Formula & Symmetry & Case & Theory & Remark & net magnetization [μB per atom] & experiment \\
\hline
GdZrSb & I4/mmm & - & r2SCAN & - & 2.60 & - \\
K$_{2}$CoTe$_{2}$ & Ibam, orthorhombic & spins alternating (010) planes & HSE06 & - & 0.00 & - \\
rhodochrosite (MnCO3) & R-3c & +2% uniaxial strain along [0001] & mBJ & - & 0.00 & - \\
Fe8Mn3Pt2Ni3 & Amm2 & - & PBEsol & doubtful & 1.16 & - \\
Co$_{2}$AgCu$_{2}$ & R$\bar{3}$m, rhombohedral & - & r2SCAN & - & 0.72 & - \\
Fe$_{2}$CoMn$_{3}$ & P2/m, monoclinic & -0.5% biaxial strain in the (010) plane & HSE06 & - & 0.00 & - \\
Y$_{3}$Fe$_{2}$B$_{2}$N$_{3}$ & I4/mmm, tetragonal & spins ferromagnetic & r2SCAN & - & 0.30 & - \\
RbCuScF$_{6}$ & P312, trigonal & on the lattice of RbCuAlF6 & MS-B86bl & - & 0.11 & - \\
Au$_{4}$CoSn$_{2}$S$_{7}$ & C2, monoclinic & - & r2SCAN & not the ground state & 0.21 & - \\
inverse Heusler Mn$_{2}$CoGe & - & +1.2% uniaxial strain along [110] & r2SCAN & - & 1.79 & unstrained Mn2CoGe (F-43m): saturation moment per atom 0.7475 μB (polycrystal, 5 K, SQUID) \\
NiAgB$_{2}$Br$_{8}$ & P$\bar{3}$m1, trigonal & - & revTPSS & - & 0.08 & - \\
K$_{2}$FeRuO$_{6}$ & R3m, rhombohedral & -1.5% uniaxial strain along [0001] & PBEsol & - & 0.13 & - \\
HfMn3Mg8 & P3m1 & - & r2SCAN & - & 0.89 & - \\
Hf$_{3}$Co$_{8}$Au & R3m, rhombohedral & - & rMS-RPBEl & - & 0.73 & - \\
VNbTaO$_{6}$ & P4$_{2}$nm, tetragonal & spins alternating (001) planes & rSCAN & - & 0.00 & - \\
KLiIrCl$_{6}$ & P312, trigonal & - & LDA & - & 0.10 & - \\
Ni$_{2}$Mo$_{3}$O$_{8}$ & P6$_{3}$mc, hexagonal & +2% biaxial strain in the (0001) plane & r2SCAN & doubtful: this method may have relaxed the cell to another structure than the given one & 0.31 & - \\
AmOCl (americium oxychloride) & P4/nmm, tetragonal & +0.75% uniaxial strain along [110] & PBEsol+SOC & - & 1.89 & - \\
BaMn4O7 & P63/m & - & PBEsol & not the ground state & 1.28 & - \\
Nb$_{2}$Co$_{4}$Al$_{3}$ & P$\bar{3}$m1, trigonal & - & r2SCAN & - & 0.60 & - \\
Na2FeRuO6 & R-3 & - & r2SCAN+SOC & - & 0.48 & - \\
TiCo$_{4}$Al$_{3}$ & I4/mmm, tetragonal & - & r2SCAN+rVV10 & - & 0.17 & - \\
PtCo & R$\bar{3}$m, rhombohedral & on the lattice of PtRu & BEEF-vdW & - & 1.09 & unstrained PtCo (CuAu type, P4/mmm): saturation moment per atom 1 μB (0 K, ordered state) \\
MgV$_{2}$O$_{4}$ & Cmcm, orthorhombic & - & PBEsol & - & 0.45 & - \\